Hf4SnPbAs6 (space group I-42m) was studied in PBEsol, where its computed band gap Eg equals 0.00 eV. Ba3Mn2S6 (space group I4/mmm) was studied in PET-OMat-S (machine-learned potential), where its modulus of rigidity (Hill average) equals 20.42 GPa, its Hill-averaged Young's modulus equals 53.66 GPa, its single-crystal elastic constant C11 equals 75.01 GPa, its single-crystal elastic constant C12 equals 45.92 GPa, its single-crystal elastic constant C13 equals 28.69 GPa and its single-crystal elastic constant C33 equals 76.42 GPa. Within HSEsol, SrAgIn (space group Imm2) is found to have a density of states N(E) averaged over approximately EF ± 0.2 eV of 0.444 states/eV per atom. Cs2AuCl (space group R-3m) was studied in PBEsol, where its electron effective mass equals 0.44 m_e. Within PBEsol, Cr3PdN (space group Pm-3m) is found to have a volume of 10.9 Å³/atom. Cs2KAc3Te6 (space group C2/m) was studied in PBEsol, where its wavenumber of the lowest-lying optical phonon at the Brillouin zone centre (negative if imaginary) equals 41.10 1/cm, its mean electronic dielectric constant ε∞ equals 5.868 and its mean long-wavelength refractive index equals 2.422. VCuAl2 (space group P4/mmm) was studied in HSE06, where its density of states N(E) averaged over approximately EF ± 0.2 eV equals 0.239 states/eV per atom, its average vF equals 5.076 10⁵ m/s, its modulus of rigidity (Hill average) equals 92.27 GPa, its Hill-averaged Young's modulus equals 227.4 GPa, its single-crystal elastic constant C11 equals 252.8 GPa and its single-crystal elastic constant C12 equals 82.88 GPa. TiTa4 (space group R-3m) (-3.6% biaxial strain parallel to (0001)) was studied in HISS, where its volume equals 17.1 Å³/atom. Within PET-OMAD-S (machine-learned potential), Y3Ag2In (space group P4/mmm) is found to have a volume of 23.8 Å³/atom. RbCdTlCl6 (space group P312) was studied in HSE06, where its volume equals 33.0 Å³/atom. BaTlO6I (space group P312) was studied in PBEsol, where its ΔEf equals -1.20 eV/atom. Measurements on HfRh (Pm-3m) find a volume of 16.80 Å³/atom (diffraction). Within r2SCAN+rVV10, HfRh (space group Cmcm) is found to have a volume of 17.3 Å³/atom. Within TM, Ta2AuGa (space group Cmm2) is found to have a density of states N(E) averaged over approximately EF ± 0.2 eV of 0.495 states/eV per atom and an average vF of 4.208 10⁵ m/s. Ag4Sc (space group I4/m) was studied in optPBE-vdW, where its computed band gap Eg equals 0.00 eV. Hf2AlSiGe (space group Imm2) was studied in PBEsol, where its wavenumber of the lowest-lying optical phonon at the Brillouin zone centre (negative if imaginary) equals 76.51 1/cm. Within PBEsol, Pb6S5 (space group C2/m) (+2% biaxial strain in the (001) plane) is found to have a density of states N(E) averaged over approximately EF ± 0.4 eV of 0.206 states/eV per atom, an E_strain of 2.716 meV per atom and an average in-plane stress (tensile positive) of 0.807 GPa. Within PBEsol, stannite BeCu2SnSe4 (space group I-42m) is found to have a wavenumber of the lowest-lying optical phonon at the Brillouin zone centre (negative if imaginary) of 62.45 1/cm and a lattice thermal conductivity parallel to c (300 K) of 6.711 W m⁻¹ K⁻¹. Sr2BeP2 (space group Cmc21) was studied in HSE06, where its volume equals 24.7 Å³/atom. CdAl4As4Te (space group R3m) was studied in AM05 (remark: doubtful), where its electron effective mass equals 0.10 m_e. Nb4B2SnSb (space group P-6m2) (keeping the Nb4B2SnAs lattice) was studied in WC, where its density of states N(E) averaged over approximately EF ± 0.2 eV equals 0.306 states/eV per atom. In2PAs (space group Pmn21) was studied in PET-OMAD-S (machine-learned potential), where its Tr(κL)/3 at 300 K equals 26.27 W m⁻¹ K⁻¹ and its average κL at 300 K (isotopically pure) equals 26.34 W m⁻¹ K⁻¹. Within GFN1-xTB (tight binding), SnGeSi (space group P3m1) (-2% biaxial strain parallel to (0001)) is found to have a wavenumber of the lowest-lying optical phonon at the Brillouin zone centre (negative if imaginary) of 28.33 1/cm. Ba3CuN2O (space group P4/mmm) was studied in LDA (remark: without LO-TO splitting), where its highest optical phonon frequency at Γ equals 675 1/cm. Cs2CaICl3 (space group Immm) was studied in PBEsol, where its mean electronic dielectric constant ε∞ equals 2.737 and its mean long-wavelength refractive index equals 1.654.